First-principles data

formula	space group	system	measured	method	result
K2S2O5	P21/m	-2.25% biaxial strain in the (001) plane	-	rSCAN	theoretical smallest direct gap 4.003 eV
F5S2Si	C2/m	lattice fixed to that of SiSe2F5	-	r2SCAN+D3(BJ)	density of states within about 0.2 eV of the Fermi level 0.169 states/eV per atom
Br3Cl3Li5Na	P1	-	-	r2SCAN+rVV10	formation energy -1.97 eV per atom
HfPdRhSn	F-43m	-	-	DFT (PBEsol)	formation energy -0.74 eV per atom
antifluorite Ca2Si	-	-	-	DFT (PBEsol)	volume 29.8 Å³ per atom
ilmenite-type O3SnZn	R-3	-	optical gap = 3.7 eV (at an unstated temperature, by optical absorption)	QSGW	theoretical band gap 4.66 eV
Al2CuNiRu	I4mm	[110] axis strained uniaxially by -1.2%	-	AM05	theoretical band gap 0.00 eV
In2LiSbTe2	I-4m2	-	-	DFT (r2SCAN)	lowest optical phonon at the zone centre (negative if imaginary) 39.66 cm⁻¹
KNa2O4V	I-42m	at 2.5 gigapascals	-	DFT (r2SCAN)	static dielectric constant 6.4
K2ZnCdSTe2	Cm	-	-	PBEsol+D3(BJ)	formation energy -0.79 eV per atom
BiCl6K2Li	R3	-	-	DFT (PBEsol)	hole mass (harmonic mean over directions) 1.987 m_e; shear modulus (Hill average) 6.54 GPa; Young's modulus (Hill average) 17.69 GPa; elastic constant C11 35.50 GPa; elastic constant C12 21.28 GPa
GaGe3In2La3Y3	C2	-	-	DFT (PBEsol)	density of states within about 0.4 eV of the Fermi level 0.757 states/eV per atom; shear modulus (Hill average) 38.01 GPa; Young's modulus (Hill average) 95.78 GPa; highest zone-centre vibration of the computed cell 189.8 cm⁻¹; energy of mixing from LaYGaGe and LaYInGe in the Amm2 structure 4.221 meV/atom; Poisson's ratio (Hill average) 0.260
Cs2N2S	R-3m	-	-	DFT (r2SCAN)	lowest optical phonon at the zone centre (negative if imaginary) 63.59 cm⁻¹
GeMo2	I4/mmm	-	-	DFT (PBEsol)	volume 14.8 Å³ per atom
LiCdIrH6	F-43m	-	-	PET-MAD-S 1.6 (machine-learned potential)	volume 8.5 Å³ per atom
Cl4CsGeRb	I4mm	uniaxially strained by +2% along [110], zero transverse strain	-	PET-MAD-S 1.6 (machine-learned potential)	energy relative to the unstrained cell 1.281 meV/atom; uniaxial stress, positive in tension 0.612 GPa